With PBEsol, we obtain for As1 Cd2 Ge2 P3 [C2] a CBM effective mass of 0.05 mₑ.
With HSE06, we obtain for the point defect Re_Mn in potassium manganese hydride K₂MnH₆ [Fm3̄m] (substitution level 1/4) a calculated energy separation between the highest filled and lowest empty states of 1.726 eV, a net spin magnetisation per cell of 10 μ_B and a highest spin magnetic moment among all atomic sites of 2.677 μ_B.
With PBEsol, we obtain for intermetallic Zr₂Pd₉Zn [P4/mmm] an a of 3.949 Å and a c-axis length of 11.70 Å.
Calculations on As5 Ga6 Sb1 [Cm] with HSE06 yield a formation energy per atom of -0.28 eV/atom.
Calculations on the point defect Cd_Zn in intermetallic SrZnGa [P6₃/mmc] (substitution level 1/8) with r²SCAN yield a substitution energy E_sub of -0.01 eV.
Calculations on intermetallic AgRh₃Ni₅ [Fmm2] with r²SCAN yield a volume per atom of 12.6 Å^3/atom.
With HSE06, we obtain for CaLa2Pd2 [P4/mbm] a density of states within about 0.2 eV of the Fermi energy of 0.723 states/eV per atom.
With PET-OMAD-S (machine-learned potential), we obtain for Pb1 Se3 Sn3 Te1 [Amm2] an arithmetic mean of the Voigt and Reuss shear moduli of 19.56 GPa, a polycrystalline Young's modulus (Hill) of 50.78 GPa, a Γ-point frequency of the computational cell's topmost phonon branch of 138.3 cm⁻¹, an alloy formation enthalpy from the Cmmm parent compounds PbSn₃Te₄ and PbSn₃Se₄ of 11.45 meV/atom, an isotropic Poisson ratio (VRH) of 0.298 and a longitudinal wave velocity of the polycrystalline aggregate of 3.160 km/s.
With HSE06, we obtain for the (112̄0) surface of strontium palladium fluoride SrPdF₆ [R3̄m] (film thickness 14.5 Å) a calculated lowest direct band-gap energy E_dir of 4.171 eV.
Calculations on copper chromium disulfide [R3m] with PBEsol yield an a of 3.462 Å, a c-axis length of 18.12 Å, a mass density of 4.756 g/cm³, an average nearest-neighbour interatomic distance of 2.259 Å and a shortest interatomic distance d_min of 2.179 Å. Measurements on it find a = 3.48, c = 18.68 Å (layered rhombohedral R3m, powder XRD).
Calculations on the (101̄0) surface of intermetallic Sc₂PdGa₃ [P6₃/mmc] (film thickness 4.6 Å) with r²SCAN yield a work function of 3.54 eV.
With HSE06, we obtain for Ba3 N2 O12 Si6 [P3̄] an a of 7.527 Å and a c-axis length of 6.519 Å. Experimentally, it has a = 7.505, c = 6.47 Å.
Calculations on NiAgCu3 [Cm] with HISS yield a calculated E_gap of 0.00 eV.
With PET-MAD-S 1.6 (machine-learned potential), we obtain for the point defect Si_Tl in potassium thallium telluride KTlTe₅ [Cm] (substitution level 1/4) a substitution energy E_sub of 1.85 eV.
With r2SCAN+SOC, we obtain for the (100) surface of intermetallic Pt₂AuZn₆ [C2/m] (film thickness 8.1 Å) a density of states within about 0.2 eV of the Fermi energy of 0.336 states/eV per atom.
With SOGGA11, we obtain for Nb2VCN2 [Pm] a density of states within about 0.4 eV of the Fermi energy of 0.504 states/eV per atom.
With r2SCAN+rVV10, we obtain for a neutral F vacancy in Rb2CaNiF6 [Fm-3m] (30-atom cell, from the pure elements) (remark: doubtful: it includes the strain energy of another functional's geometry) a defect formation enthalpy ΔH_f of 5.97 eV.
With PBEsol, we obtain for the neutral point defect V_O in plutonium dioxide [Fm3̄m] (supercell of 24 atoms) (remark: doubtful) a density of states within about 0.4 eV of the Fermi energy of 1.272 states/eV per atom and an electron spin polarization in an energy window around E_F of 100 %.
With PBEsol, we obtain for the point defect Mn_Ir in intermetallic Nb₃Ir [Pm3̄n] (substitution level 1/8) a density of states within about 0.4 eV of the Fermi energy of 0.751 states/eV per atom.
With HSE06+D3(BJ), we obtain for a free-standing 2D crystal of Hf1 S2 Se2 Ta1 [Cm] (thickness 1 layer) (remark: doubtful) a work function of 5.38 eV.
With MACE-MPA-0+D3(BJ) (machine-learned potential), we obtain for Al1 Bi1 Nb1 O8 Ta1 [P2] a Γ-point frequency of the computational cell's topmost phonon branch of 782.6 cm⁻¹.
Calculations on the (100) surface of intermetallic SrScIn [P4/nmm] (film thickness 7.4 Å) with rMS-RPBEl (remark: doubtful: it includes the strain energy of another functional's geometry) yield a γ_surf of 0.86 J/m².
Calculations on a neutral Te vacancy (site 2 of 4) in InSbSTe2 [P1] (30-atom cell, from the pure elements) with r2SCAN+D4 yield a defect formation enthalpy ΔH_f of 1.12 eV.
With LDA, we obtain for Ga1 In2 Se1 Te2 [I4mm] a calculated E_gap of 0.00 eV.
With vdW-DF3-opt2, we obtain for the point defect Pb_Bi (3-fold site) in Bi2 O1 S2 [Cmc2₁] (substitution level 1/12) (remark: doubtful: it includes the strain energy of another functional's geometry) a substitution energy E_sub of 0.70 eV.
Calculations on Cs2NiCl5 [I4mm] with r²SCAN yield a B_0 of 12 GPa.
With PET-OMat-S (machine-learned potential), we obtain for Ag substituting for In in Ni3In [P63/mmc] (1 in 6) a substitution energy E_sub of 1.25 eV.
With r²SCAN, we obtain for the point defect Zn_Cd in magnesium cadmium selenide Mg₃CdSe₄ [P4̄3m] (substitution level 1/8) a substitution energy E_sub of -0.07 eV.
With PBEsol, we obtain for the point defect Al_Ge in a sheet of Ge1 Sn1 Te3 (substitution level 1/6) a substitution energy E_sub of -0.46 eV.
With PBEsol, we obtain for Cs2Tl3IBr4 [Cm] a formation energy per atom of -1.24 eV/atom.
With PBEsol, we obtain for the (100) surface of intermetallic Pt₅Zn₂Al [Pbam] (film thickness 5.4 Å) (remark: doubtful) a density of states within about 0.2 eV of the Fermi energy of 0.518 states/eV per atom.
Calculations on the point defect Ru_Ga in cubic gallium nitride (substitution level 1/16) with LDA (remark: doubtful: it includes the strain energy of another functional's geometry) yield a substitution energy E_sub of 4.76 eV.